First-principles data

HSE06 hybrid DFT gives aluminum nitride (space group F-43m) (+3% uniaxial strain along [001]) a calculated minimum direct energy gap of 5.413 eV. In the lab, AlN (F-43m) shows a smallest direct gap of 5.93 eV (film, spectroscopic ellipsometry).